Calculated properties

crystal & symmetry & case & theory & remark & result & expt. \\
\hline
In$_2$AlGaSe$_3$Te & Pm, no. 6 & - & AK13 & doubtful & effective mass of electrons 0.33 m0 & - \\
A15 Mo$_3$Ge & Pm$\bar{3}$n, no. 223 & Ta substituting for Mo, substituted fraction x = 1/24 & BLYP & doubtful: it includes the strain energy of another functional's geometry & substitutional energy -0.29 eV & - \\
Cu2Sn2AsP2Sb & C2 & - & DFT-r2SCAN & - & ΔH$_f$ -0.02 eV atom⁻¹ & - \\
AgGaP$_2$S$_6$ & C2, no. 5 & free-standing 2D crystal, number of layers: 2 & DFT-r2SCAN & - & computed E$_g$ (direct) 1.878 eV & - \\
TiRhAs & Pnma, no. 62 & Sc substituting for Ti, substituted fraction x = 1/8 & r²SCAN+rVV10 & - & D(E) averaged from about 0.4 eV below to about 0.4 eV above E$_F$ 0.461 states/eV per atom & - \\
HfCrPt$_6$ & P4/mmm, no. 123 & - & HSE12s & - & D(E) averaged from about 0.4 eV below to about 0.4 eV above E$_F$ 0.407 states/eV per atom; spin polarization near the Fermi level -19.61 %; max. atomic spin moment m$_s$ 3.579 Bohr magnetons & - \\
Ba$_2$CuBiO$_6$ & I4/mmm, no. 139 & neutral Bi vacancy, supercell of 40 atoms & DFT-r2SCAN & doubtful: the moment doesn't fit the electron count, so bands are partly filled on this k-mesh & cell spin magnetic moment 2.56 Bohr magnetons; max. atomic spin moment m$_s$ 0.366 Bohr magnetons & - \\
ZnIn2S4 & P-42m & - & DFT-HSE06 & - & volume 24.3 A^3/atom & ZnIn2S4 (R3m): volume = 22.65 Å³/atom (diffraction) \\
weberite-type Ag$_2$Te$_2$O$_7$ & - & - & DFT (LDA) & - & D(E) averaged from about 0.4 eV below to about 0.4 eV above E$_F$ 0.328 states/eV per atom & - \\
Pd2AuSi4 & R-3m & - & DFT-r2SCAN & - & volume 16.4 A^3/atom & - \\
Zr$_2$In & P6$_3$/mmc, no. 194 & neutral In vacancy, 36-atom supercell, Zr-rich conditions & DFT-r2SCAN & - & formation energy 2.05 eV & - \\
Al6Ge5 & R-3c & Mg substituting for Ge (4-fold site), 1 in 20 & DFT-PBEsol & - & substitutional energy 1.68 eV & - \\
FeCuO$_3$ & R$\bar{3}$, no. 148 & (0001)-oriented surface, 4.5 Å thick film & DFT-r2SCAN & not the ground state & surface energy per unit area 0.57 J/m^2 & - \\
In2CoNiSb2 & R3m & - & MACE-MPA-0 (machine-learned potential) & without LO-TO splitting & highest-frequency Γ mode without LO–TO splitting 172 cm^-1 & - \\
Ta$_3$Zn$_2$N & P4$_1$32, no. 213 & (001)-oriented surface, 3.5 Å thick film & DFT-r2SCAN & - & average nearest-neighbor distance 2.230 Å; distance between the top and bottom atomic planes of the slab 2.653 Å; minimum distance between any two atoms 1.999 Å & - \\
Ti$_6$CuTe$_2$ & P$\bar{6}$2m, no. 189 & (10$\bar{1}$0)-oriented surface, 18.3 Å thick film & DFT-HSE06 & - & D(E) averaged from about 0.2 eV below to about 0.2 eV above E$_F$ 0.607 states/eV per atom & - \\